Calculated properties

Formula & Space group & observed & Theory & Remark & Result \\
\hline
B1 LiCl & - & electronic permittivity = 2.75 (optical), refractive index = 1.662 (at 589.3 nm, immersion method) & BLYP & - & average ε$_∞$ 2.961; orientationally averaged refractive index in the long-wavelength limit 1.721; optical birefringence (extraordinary minus ordinary) 0.000 \\
ordered BaI$_{1.25}$Cl$_{0.75}$ & Pm & - & PET-OMAD-S (machine-learned potential) & - & incompressibility 24 GPa \\
MgTe$_3$ & P$\bar{4}$2$_1$m & - & rVV10 & - & cell volume per atom 35.3 Å3/atom \\
HfTi$_2$N$_3$ & I4/mmm & - & PBEsol & doubtful: it includes the strain energy of another functional's geometry & formation energy -2.14 eV atom⁻¹ \\